Computed values

1. NaAlO2 (space group Pna21): r2SCAN electronic permittivity by r2SCAN 2.49
2. ordered BeTe0.75Se0.25 (space group P-4m2): Boltzmann equation in r2SCAN ratio of the best direction's lattice thermal conductivity to the worst's at 300 K by the Boltzmann equation in r2SCAN 1.46, lattice thermal conductivity in its worst direction at 300 K by the Boltzmann equation in r2SCAN 30.46 W/(m K), mean width of the phonons, as a share of their frequency, in r2SCAN at 300 K 0.4 %, mean lattice thermal conductivity at 300 K by the Boltzmann equation in r2SCAN 39.72 W/(m K)
3. SrNi2(PO4)2·2H2O (space group C2/m): r2SCAN+U computed least direct gap 4.25 eV, computed band gap with spin-orbit coupling 4.25 eV
4. BiIn2GaS6 (space group P21/m): r2SCAN+rVV10 bulk modulus 42 GPa
5. Zr2ZnIn3 (space group I-4m2): r2SCAN+rVV10 shear modulus 59 GPa, Young's modulus 147 GPa
6. YCuIn (space group P-62m): r2SCAN+rVV10 volume 21 Å³/atom
7. Hg3ZnTe4 (space group I-42m): r2SCAN+rVV10 net magnetic moment 0.0 μB/atom
8. Ag2CdGeS4 (space group Pna21): r2SCAN bulk modulus 59 GPa
9. CaBiO3 (space group R3): Boltzmann equation in r2SCAN share of the lattice thermal conductivity that is tunnelling between modes at 300 K by the Boltzmann equation in r2SCAN 11.74 %, ratio of the best direction's lattice thermal conductivity to the worst's at 300 K by the Boltzmann equation in r2SCAN 1.15, lattice thermal conductivity in its worst direction at 300 K by the Boltzmann equation in r2SCAN 3.30 W/(m K), mean width of the phonons, as a share of their frequency, at 300 K by the Boltzmann equation in r2SCAN 3.54 %, mean lattice thermal conductivity at 300 K by the Boltzmann equation in r2SCAN 3.64 W/(m K)
10. CaPd2O4(110) surface (space group I41/a): r2SCAN work function 5.1 eV
11. SrTi5O11 (space group P21/c): r2SCANh, of the electrons alone, at long wavelengths birefringence 0.064, refractive index 2.237
12. TbScO3 (space group Pnma): r2SCAN volume 12 Å³/atom; vs lab value: volume = 12.39 Å³/atom (diffraction)
13. Pb3CrO6 (space group Cmc21): r2SCAN bulk modulus 46 GPa
14. rock salt MnO, start: HSE06: DFT (HSE06) band gap of the HSE06 run from which G0W0 starts 2.89 eV
15. KY2CuS4 (space group Cmcm): r2SCAN volume 23 Å³/atom; vs lab value: volume = 22.50 Å³/atom (diffraction)
16. SrPd4Ga6 (space group P-6m2): r2SCAN formation energy -0.6 eV/atom